hybrid DFT (HSE06) gives ZnSi$_{7}$As$_{2}$ (I$\bar{4}$m2, no. 119) a theoretical VBM–CBM gap of 0.73 eV.

Meep, on r²SCAN+U with the gap of HSE06 predicts that Cu$_{2}$TaNbO$_{6}$ (C2/m, no. 12) has a polarization extinction ratio (PER) of the wire grid at 193 nm of 54.5 dB and a wire-grid polarizer transmittance at 193 nm of 27 %.

HSE06+D3 gives SOF$_{2}$ (Pmn2$_{1}$, no. 31) a theoretical VBM–CBM gap of 6.97 eV.

DFT (r2SCAN) gives the (331) surface of fluorite-type PtAl2 (Fm-3m) a surface energy per unit area of 1.49 J/m^2.

Meep, on r²SCAN with the gap of HSE06 predicts that Bi$_{2}$CdSnS$_{5}$ (P3m1, no. 156) has a polarization extinction ratio (PER) of the wire grid at 365 nm of 53.8 dB and a wire-grid polarizer transmittance at 365 nm of 55 %.

DFT (r2SCAN) predicts that V6PtZn (Pm-3) has an E$_{form}$ of -0.27 eV/atom.

r²SCAN+D4 gives CuTe (P-3m1) a density ρ of 6.73 g/cm3, a decomposition energy (negative if stable) of 16 meV/atom and a DOS at the Fermi level of 0.53 per eV per atom. As measured, CuTe (orthorhombic, Pmmn) has a density of 7.09 g/cm³ (298 K).

DFT (r2SCAN) gives CaSiO$_{3}$-walstromite a G-modulus of 43 GPa and a tensile modulus of 110 GPa.

r²SCAN+rVV10 gives β-Mg3As2 (P-3m1) a net magnetization of 0.00 μB/atom.

DFT (r2SCAN) predicts that BaSn$_{2}$WO$_{6}$ (R$\bar{3}$, no. 148) has a density ρ of 6.65 g/cm3 and an E$_{coh}$ of 5.39 eV/atom.

DFT (r2SCAN) predicts that the (0001) facet of Y$_{2}$CF$_{2}$ (P$\bar{3}$m1, no. 164) has a surface energy per unit area of 0.36 J/m^2.

DFT (r2SCAN) predicts that TlBiTe2 (Fd-3m) has a clamped-ion dielectric permittivity ε(∞) of 25.28.

DFT (r2SCAN) predicts that CuScTe$_{2}$ (P3m1, no. 156) has a bulk modulus of 59 GPa.

HSEsol gives Hg2GaSCl2 (C2/m) a net magnetization of 0.00 μB/atom.

DFT (r2SCAN) predicts that NaBe2Bi2 (I4/mmm) has a bulk modulus of 32 GPa.

Boltzmann equation in r²SCAN, with Po's mass set to 127.6 gives BePo (P6$_{3}$mc, no. 186) (temperature: 300, mass of: Po, mass: 127.6) an orientation-averaged phonon thermal conductivity at room temperature from the Boltzmann transport equation using r²SCAN and a modified mass for one element of 73.46 W m-1 K-1, a r2SCAN Boltzmann-transport lattice thermal conductivity κ$_{l}$ along the best-conducting direction at room temperature after mass substitution on one element of 73.58 W m-1 K-1, a lattice thermal conductivity along the least conductive direction at room temperature (BTE, r2SCAN, one element's atomic mass modified) of 73.20 W m-1 K-1, a κ$_{L}$,max/κ$_{L}$,min at room temperature (r²SCAN, BTE, mass of one element modified) of 1.01, a κ$_{lat}$ (avg., isotopically pure, 300 K, r2SCAN-BTE, mass of one element modified) of 73.46 W m-1 K-1 and an average frequency-normalised phonon broadening at room temperature from Boltzmann transport in r2SCAN with a modified mass for one element of 0.33 %.

DFT (r2SCAN) predicts that NiTiTe$_{2}$ (P$\bar{3}$m1, no. 164) has a bulk modulus of 57 GPa.

DFT (r2SCAN) predicts that HgBe4Te4S (R3m) has a G-modulus of 35 GPa and a tensile modulus of 87 GPa.

hybrid DFT (HSE06) gives ZnS (P4$_{2}$/mnm, no. 136) a theoretical VBM–CBM gap of 3.52 eV. Experimentally, ZnS (β (cubic)) has a band gap of 3.6 eV (direct).

r²SCAN+rVV10 predicts that MgIn$_{2}$SnP$_{4}$ (I$\bar{4}$2m, no. 121) has a density ρ of 4.10 g/cm3, a decomposition energy (negative if stable) of 0 meV/atom and an E$_{coh}$ of 3.47 eV/atom.

r²SCAN+rVV10 predicts that the (001) facet of ZrTiO$_{4}$ (P2$_{1}$, no. 4) has a surface energy per unit area of 1.51 J/m^2.

r²SCAN+rVV10 with the gap of G0W0@r²SCAN, with independent particles gives NaSiB$_{6}$ (Cmce, no. 64) (gap: G0W0) a maximum principal long-wavelength index of refraction of 2.68 and an effective single-oscillator energy of 7.0 eV.

DFT (r2SCAN) gives TiPd$_{5}$Hg$_{2}$ (I4/mmm, no. 139) a bulk modulus of 148 GPa.

r²SCAN+rVV10 gives Tb$_{2}$MnVO$_{8}$ (I$\bar{4}$m2, no. 119) (temperature: 300) (remark: without scattering by spins) a r2SCAN-BTE phonon thermal conductivity at room temperature, maximised over all directions of 9.79 W m-1 K-1, a κ$_{L}$ (avg., isotopically pure, 300 K, r2SCAN-BTE) of 8.62 W m-1 K-1, a r2SCAN-BTE κ$_{l}$ ∥ a at room temperature of 8.03 W m-1 K-1, a lattice thermal cond. κ$_{latt}$ ∥ b (T = 300 K, r2SCAN, Boltzmann eq.) of 8.03 W m-1 K-1 and a κ$_{L}$,c(300 K) from DFT (r2SCAN) + phonon BTE of 9.79 W m-1 K-1.

r²SCAN+rVV10 gives tetragonal CsAuCl3 perovskite (I4/mmm) a bulk modulus of 20 GPa.

r²SCAN, harmonic predicts that Ti$_{2}$Os$_{4}$ZnSi (R$\bar{3}$m, no. 166) (element: Zn) has a square root of the one-axis MSD of zinc atoms at 298 K calculated with the r²SCAN functional of 0.064 Å.

HSE06+D3 predicts that CsCl$_{3}$ (P6$_{3}$/mmc, no. 194) has a net magnetization of 0.00 μB/atom.

r²SCAN+U predicts that CuZnVO$_{4}$ (R3, no. 146) (temperature: 300) has a phonon thermal conductivity κ$_{ph}$ in the direction where it is highest, from the Boltzmann equation with r2SCAN+U at room temperature of 0.98 W m-1 K-1, a κ$_{l}$,avg (300 K, isotopically pure, BTE, r²SCAN+U) of 0.77 W m-1 K-1, a Λ$_{50}$ (r2SCAN+U phonon BTE, 300 K) of 7.4 nm, a r2SCAN+U phonon thermal conductivity in the a direction at room temperature from Boltzmann transport theory of 0.67 W m-1 K-1, a lattice thermal conductivity along the b axis at room temperature (BTE, r2SCAN+U) of 0.67 W m-1 K-1 and a c-axis lattice thermal conductivity at room temperature from the Boltzmann transport equation with r2SCAN+U of 0.98 W m-1 K-1.

DFT (r2SCAN) gives the (001) surface of RuP (P-1) a surface energy per unit area of 1.61 J/m^2.

hybrid DFT (HSE06) gives B1 SrO a theoretical minimum direct energy gap of 4.89 eV. In the lab, it shows a smallest direct gap of 5.79 eV (at X, at an unstated temperature, by optical measurements, on a single crystal).

r²SCAN+U predicts that PbVO3 (Imma) has a maximum local magnetic moment of 0.70 μ_B, a saturation magnetic polarisation J$_{s}$ of 0.00 T and a magnetic energy difference ΔE = E$_{other}$ − E$_{FM}$ (lowest-energy other order) of -1 meV per magnetic atom.

r²SCAN+rVV10 predicts that Cs2Cd3Te4 (Ibam) has a cell volume per atom of 37.9 A^3/atom. Experiment gives Cs2Cd3Te4 (Ibam) a volume of 37.08 Å³/atom (diffraction).